Simulation summary

Crystal	Space group	System	lab value	Method	Remark	Result
BaAu2Ga2	No. 139	-	-	PET-OMat-S (machine-learned potential)	without LO-TO splitting	highest phonon wavenumber at q = 0 (without LO–TO splitting) 147 cm⁻¹
TaIrCoNi	No. 119	-	-	PBEsol+SOC	-	density of electronic states g(E) within roughly 0.2 eV on either side of the Fermi level 1.151 states/eV per atom; largest on-site spin moment 0.794 μ_B; maximum absolute site-resolved orbital moment m_orb 0.085 μ_B
V2Sn	I4/mmm	-2% biaxial strain in the (100) plane	-	PBEsol	-	density of electronic states g(E) within roughly 0.2 eV on either side of the Fermi level 0.657 states/eV per atom; Fermi velocity averaged over the Fermi surface 3.282 10⁵ m/s; energy relative to the unstrained structure 9.796 meV/atom; average in-plane stress (tensile positive) -5.243 GPa
TiRu2Sb	No. 123	-	-	PET-MAD-S 1.6 (machine-learned potential)	-	formation energy from the elements -0.41 eV atom⁻¹
LaHf2Zn3In6	No. 12	-	-	SOGGA	-	volume per atom 20.5 Å3/atom
HfCo2Al	No. 139	-	-	HSEsol	-	volume per atom 13.3 Å3/atom
Mn5HgS2Te4	No. 156	on the lattice of Cd5HgS2Te4	-	HSE06	-	average nearest-neighbor distance 2.685 Å; average of the 4 shortest interatomic distances from the Mn site 2.733 Å
CsLaIn2Br6	R3	-	-	r²SCAN	-	formation energy from the elements -1.71 eV atom⁻¹
CoBa2I6	No. 12	-	-	PBEsol	doubtful: it includes the strain energy of another functional's geometry	formation energy from the elements -1.33 eV atom⁻¹
W2IrNi	P4/mmm	-	-	r²SCAN	-	intrinsic resistivity at 300 K 12.5 micro-ohm cm
Pt3Pd3Ge2Si	P-6	-	-	HSE06	-	density of electronic states g(E) within roughly 0.2 eV on either side of the Fermi level 0.155 states/eV per atom
NbAuZn2	No. 65	-	-	MACE-MPA-0 (machine-learned potential)	doubtful: it relaxed to a cell whose proportions differ from the given one's by over 8%	frequency of the highest optical mode at Γ in the computed cell 200.8 cm⁻¹
Sc3As2S	No. 71	-	-	LDA	without LO-TO splitting	highest phonon wavenumber at q = 0 (without LO–TO splitting) 304 cm⁻¹
Sc6Al2O	Fm-3m	-	-	PBEsol	-	intrinsic resistivity at 300 K 45.1 micro-ohm cm
ZrSnTi2Te8	No. 12	-	-	r2SCAN+D3(BJ)	doubtful: the cell and its end members may not have kept one structure	formation energy referenced to the P2/m phases of ZrTiTe4 and SnTiTe4 20.49 meV/atom
IrAl3	P-3m1	-	-	M06-SX	doubtful	Fermi velocity averaged over the Fermi surface 7.543 10⁵ m/s
In3Al2GaP5Bi	No. 8	-	-	r2SCAN+SOC	doubtful: it includes the strain energy of another functional's geometry	formation energy from the elements -0.36 eV atom⁻¹
In3GaP2Sb2	No. 12	-	-	PET-OMat-S (machine-learned potential)	-	B0 53 GPa
Be3Hg5S6Se2	No. 156	-	-	HSE06	-	calculated band gap 0.34 eV
LiAgPb2I6	R3	at 8 GPa	-	mBEEF	-	volume per atom 30.7 Å3/atom
Pt5CdP	No. 123	-	-	rSCAN	doubtful: it includes the strain energy of another functional's geometry	formation energy from the elements -0.40 eV atom⁻¹
ceria (cerium dioxide)	No. 225	-	volume 13.20 Å³/atom (diffraction)	HSE06	-	volume per atom 13.1 Å3/atom
Ga3Al5Sb8	No. 160	-	-	PET-OMAD-S (machine-learned potential)	-	G_Hill 28.06 GPa; aggregate Young's modulus Y (VRH) 70.36 GPa; C11 90.30 GPa; C12 28.92 GPa; C13 23.17 GPa; C33 97.66 GPa
Ag2Si	R-3m	-	-	MACE-MPA-0 (machine-learned potential)	-	lowest zone-centre optic mode frequency (negative when imaginary) 36.41 cm⁻¹
Pb4SnTe5	No. 12	-	-	PBEsol	-	Debye temperature derived from elastic moduli 193.0 K
La2Ru4ZnGe3	No. 115	-	-	MS1	-	density of electronic states g(E) within roughly 0.2 eV on either side of the Fermi level 0.436 states/eV per atom
ScCdPt2In2	No. 115	-	-	PET-OMAD-S (machine-learned potential)	-	G_Hill 17.77 GPa; aggregate Young's modulus Y (VRH) 50.26 GPa; C11 123.8 GPa; C12 87.48 GPa; C13 81.94 GPa; C33 123.7 GPa
BaSrScSbO6	No. 216	-	-	vdW-DF3-opt1	doubtful: the cell and its end members may not have kept one structure	formation energy referenced to the Fm-3m phases of Ba2ScSbO6 and Sr2ScSbO6 5.250 meV/atom
Ba2BiI	No. 166	-	-	PBEsol	-	directional harmonic mean hole mass ⟨1/mh*⟩⁻¹ 0.449 m_e; G_Hill 12.12 GPa; aggregate Young's modulus Y (VRH) 30.61 GPa; C11 41.46 GPa; C12 13.53 GPa
MgPbSn4Se3S3	No. 10	-	-	PBEsol	-	G_Hill 28.72 GPa; aggregate Young's modulus Y (VRH) 72.98 GPa; frequency of the highest optical mode at Γ in the computed cell 225.6 cm⁻¹; Poisson's ratio (Hill) 0.271; aggregate compressional wave velocity VP 3.951 km/s; polycrystalline shear wave velocity 2.215 km/s
InAl5P3Bi3	No. 156	-	-	PET-MAD-S 1.6 (machine-learned potential)	-	C44 25.48 GPa; Poisson's ratio (Hill) 0.292; aggregate compressional wave velocity VP 4.267 km/s; polycrystalline shear wave velocity 2.313 km/s; Debye temperature derived from elastic moduli 257.0 K
SrGeP2O8	C2/m	+0.5% uniaxial strain along [010]	unstrained SrGeP2O8 (C2/c): volume 12.17 Å³/atom (293 K, diffraction)	PBEsol	-	volume per atom 12.2 Å3/atom